First-principles data

At the DFT-r2SCAN level, WMoO6 (P4cc) (-1% biaxial strain in the (100) plane) shows a lowest zone-center optical phonon frequency (negative if imaginary) of -190.9 cm-1. At the SCAN level, W (Im-3m) (+2% biaxial strain in the (001) plane) shows an electronic density of states near the Fermi level (within about 0.2 eV) of 0.414 states/eV per atom and an average v_F of 8.590 10⁵ m/s. At the WC level, GaAlO₃ (R3c) shows a calculated E_gap of 3.92 eV. In the lab, GaAlO3 (alloy, R-3c) shows a band gap of 6.45 eV (film, XPS energy-loss onset). According to rVV10, NbMoSe4 (Pmma) (at 2 GPa) has a length of lattice vector a of 12.64 Å, a cell length b of 3.404 Å, a unit cell dimension c of 5.905 Å, a mass per unit volume of 6.599 g cm⁻³, an average distance from each atom to its closest neighbor of 2.582 Å and a ⟨d_NN⟩ (Se site, 3-fold coordination) of 2.592 Å. At the GFN1-xTB (tight binding) level, ordered NbMoSe₂.₅S₀.₅ (Pm) (under biaxial strain of +0.8% in the (001) plane) shows a mean atomic volume of 19.0 Å3/atom. At the DFT-PBE level, ZrMo₃Te₈ (Pm) (+2.4% [001] uniaxial strain) shows a calculated E_gap of 0.00 eV. According to DFT-PBEsol, RbLuAsI (R3m) (under 4 GPa pressure) has a length of lattice vector a of 4.124 Å, a unit cell dimension c of 24.10 Å, a mass per unit volume of 6.488 g cm⁻³ and an average distance from each atom to its closest neighbor of 2.933 Å. At the DFT-PBEsol level, RbH₈InN₄ (P4/n) shows a length of lattice vector a of 7.591 Å, a unit cell dimension c of 5.422 Å, a mass per unit volume of 2.811 g cm⁻³, an average distance from each atom to its closest neighbor of 1.245 Å, a shortest bond length from H to its first coordination sphere of 1.028 Å and a maximum first-shell H–neighbour separation r_max of 1.031 Å. According to DFT-PBEsol, Hg₆SeS₂Te₃ (P31m) (remark: doubtful) has an elastic constant C44 of 10.69 GPa, a VRH Poisson's ratio of 0.383, a longitudinal wave velocity of the polycrystalline aggregate of 2.825 km/s, a speed of sound (shear waves, polycrystal) of 1.229 km/s and a Debye temperature from elastic constants of 132.4 K. At the MACE-MPA-0 (machine-learned potential) level, K2NiF4-type barium orthostannate ((110) biaxial strain, ε_∥ = +3%, ε_⊥ = 0) shows an E_strained − E_unstrained of 20.10 meV per atom and a mean in-plane stress σ_∥ (positive = tensile) of 5.620 GPa. According to DFT-r2SCAN, Ga₄B₂N₃Sb₃ (Cm) has an average first-shell bond length around the B site of 1.528 Å. At the r²SCAN+D3(BJ) level, ordered In₀.₅Ga₀.₅Te (P-6m2) shows a calculated smallest valence-to-conduction band gap at the same k-point of 0.809 eV.